DFT results

At the DFT (r2SCAN) level, trigonal MnFe<sub>5</sub> in P-3m1, No. 164 (+1.5% (0001) biaxial strain) shows a magnetic moment per atom of 2.60 Bohr magnetons per atom.
At the LAK level, tetragonal MnFeNi<sub>6</sub> in P4/mmm, No. 123 shows a magnetic moment per atom of 1.40 Bohr magnetons per atom.
According to vdW-DF-cx, CdCl2-type cobalt chloride in R-3m, No. 166 (ε_[11-20] = +1.6%, uniaxial) has a magnetic moment per atom of 1.00 Bohr magnetons per atom.
At the DFT (PBE) level, trigonal CoCuAl<sub>2</sub> in P3m1, No. 156 shows a magnetic moment per atom of 0.28 Bohr magnetons per atom.
According to r²SCAN+rVV10, rhombohedral Mn<sub>2</sub>P<sub>2</sub>S<sub>3</sub>Se<sub>3</sub> in R3, No. 146 (+0.5% (0001) biaxial strain) has a magnetic moment per atom of 0.00 Bohr magnetons per atom.
According to DFT (PBE), tetragonal MnCoNi<sub>6</sub> in P4/mmm, No. 123 (+1.5% (001) biaxial strain) has a magnetic moment per atom of 1.15 Bohr magnetons per atom.
At the DFT (PBE) level, cubic Mn<sub>6</sub>Rh<sub>6</sub>NiGa<sub>2</sub> in Fd-3m, No. 227 shows a magnetic moment per atom of 1.62 Bohr magnetons per atom.
According to SCAN, tetragonal RuCoNiAl<sub>3</sub> in P4mm, No. 99 (lattice parameters set to RuIrNiAl<sub>3</sub> values) has a magnetic moment per atom of 0.09 Bohr magnetons per atom.
According to DFT (PBEsol), tetragonal Co<sub>2</sub>GaSn in P4/mmm, No. 123 has a magnetic moment per atom of 0.34 Bohr magnetons per atom.
At the DFT (r2SCAN) level, orthorhombic BaVO<sub>2</sub>S in Pmm2, No. 25 (ε_[010] = +0.75%, uniaxial) shows a magnetic moment per atom of 0.20 Bohr magnetons per atom.
According to DFT (PBEsol), trigonal WCo<sub>2</sub> in P-3m1, No. 164 has a magnetic moment per atom of 0.75 Bohr magnetons per atom.
At the HSE03 level, TaTi2MoCN3 in P3m1 shows a magnetic moment per atom of 0.21 Bohr magnetons per atom.
According to DFT (PBE), B20 MnSi in P213 (+0.8% uniaxial strain along [111]) has a magnetic moment per atom of 0.45 Bohr magnetons per atom. Experimentally, unstrained MnSi (P213) has a saturation moment per atom of 0.2 μB (magnetization measurement).
At the WC level, cubic europium disilicide (EuSi<sub>2</sub>) in P4<sub>1</sub>32, No. 213 shows a magnetic moment per atom of 2.32 Bohr magnetons per atom.
According to vdW-DF, tetragonal La<sub>2</sub>CoSiO<sub>6</sub> in P4/mmm, No. 123 (lattice parameters set to La<sub>2</sub>CoTiO<sub>6</sub> values) (remark: doubtful) has a magnetic moment per atom of 0.17 Bohr magnetons per atom.
At the LDA (VWN) level, L10 FePd in P4/mmm shows a magnetic moment per atom of 1.60 Bohr magnetons per atom. Experiment gives FePd (alloy, Fm-3m) a saturation moment per atom of 1.685 μB (magnetic induction).
According to DFT (r2SCAN), Fe7Co5Ni2 in P2/m has a magnetic moment per atom of 2.22 Bohr magnetons per atom.
At the DFT (PBEsol) level, perovskite-type Mn<sub>4</sub>C (-3% (111) biaxial strain) (remark: doubtful) shows a magnetic moment per atom of 0.03 Bohr magnetons per atom.
At the DFT (r2SCAN) level, RbK2Mn2F7 in I4/mmm shows a magnetic moment per atom of 0.00 Bohr magnetons per atom.
At the PBE+U level, monoclinic CdMnO<sub>2</sub> in C2/m, No. 12 (ε_[100] = +0.8%, uniaxial) (remark: doubtful) shows a magnetic moment per atom of 0.00 Bohr magnetons per atom.
According to revPBE, cubic FePd<sub>3</sub> in Pm-3m, No. 221 (lattice parameters set to FeNi<sub>3</sub> values) has a magnetic moment per atom of 0.98 Bohr magnetons per atom. In experiments on unstrained FePd3 (Cu3Au type, Pm-3m), the saturation moment per atom is 1.1 μB (polycrystal, atomically ordered, extrapolated to 0 K, magnetisation).
According to DFT (PBE), tetragonal LaMn<sub>4</sub>Al<sub>8</sub> in I4/mmm, No. 139 has a magnetic moment per atom of 0.67 Bohr magnetons per atom.
At the DFT (PBE) level, monoclinic TiV<sub>2</sub>NbO<sub>8</sub> in Pm, No. 6 ((010) biaxial strain, ε<sub>∥</sub> = +2%, ε<sub>⊥</sub> = 0) shows a magnetic moment per atom of 0.25 Bohr magnetons per atom.
According to DFT (PBE), FeMn2Pt in Pmmm (remark: not the ground state) has a magnetic moment per atom of 0.00 Bohr magnetons per atom.
At the DFT (PBEsol) level, calcite-type chromium borate (FM spin arrangement) shows a magnetic moment per atom of 0.60 Bohr magnetons per atom.
According to DFT (PBEsol), rhombohedral Mn<sub>2</sub>HfTiO<sub>6</sub> in R3, No. 146 has a magnetic moment per atom of 0.00 Bohr magnetons per atom.
At the PBE+U level, CuMnO2 in C2/m (remark: not the ground state) shows a magnetic moment per atom of 1.00 Bohr magnetons per atom.
According to DFT (PBEsol), rhombohedral Bi<sub>2</sub>ScFeO<sub>6</sub> in R3, No. 146 has a magnetic moment per atom of 0.50 Bohr magnetons per atom.
At the optB86b-vdW level, AgCrO2 in C2/m shows a magnetic moment per atom of 0.00 Bohr magnetons per atom.
According to DFT (PBEsol), L12 TiCo<sub>3</sub> in Pm-3m, No. 221 has a magnetic moment per atom of 0.60 Bohr magnetons per atom.
At the LAK level, cubic CoTi in Pm-3m, No. 221 (lattice parameters set to CoFe values) shows a magnetic moment per atom of 0.42 Bohr magnetons per atom.
According to DFT (PBEsol), orthorhombic copper selenate (CuSeO<sub>4</sub>) in Cmcm, No. 63 (uniaxial ε_[100] = +1.5%, ε<sub>⊥</sub> = 0) has a magnetic moment per atom of 0.17 Bohr magnetons per atom.